Calculations on Ca4Ta2O9 in P-3c1 with HSE06 hybrid DFT yield a calculated E_gap of 6.30 eV.

With r2SCAN meta-GGA, we obtain for TaSBr in F-43m a calculated E_gap of 0.31 eV.

Calculations on LaCuOTe (lanthanum copper oxytelluride) in P4/nmm with HSE06 hybrid DFT yield a calculated E_gap of 2.17 eV. As measured, it has a band gap of 2.3 eV (ZrCuSiAs type, direct).

Calculations on TlSc(SO4)2 in P-3m1 with HSE06 hybrid DFT yield a calculated E_gap of 6.02 eV.

Calculations on LiNbO3-type ZnSnO3 in R3c with evGW0 yield a calculated E_gap of 3.92 eV. Measurements on it find a band gap of 3.4 eV.

With r²SCAN+rVV10, we obtain for Bi3Te4 in R-3m a calculated E_gap of 0.00 eV.

With r2SCAN meta-GGA, we obtain for PtSiZr in Pnma a calculated E_gap of 0.00 eV.

Calculations on AlO4W in C2/m with r²SCAN+U yield a calculated E_gap of 2.08 eV.

Calculations on CdTi in P4/nmm with DFT (PBEsol) yield a calculated E_gap of 0.00 eV.

Calculations on ordered In0.5Ga0.5N in P3m1 with HSE06 hybrid DFT yield a calculated E_gap of 1.45 eV. Experimentally, In0.5Ga0.5N (alloy, wurtzite, P63mc) has a band gap of 1.75 eV (film, 295 K, optical absorption).

Calculations on Cu2MoO5 in C2/m with r²SCANh yield a calculated E_gap of 2.38 eV.

Calculations on Al5Sb3Te3 in Pmm2 with r²SCANh yield a calculated E_gap of 1.65 eV.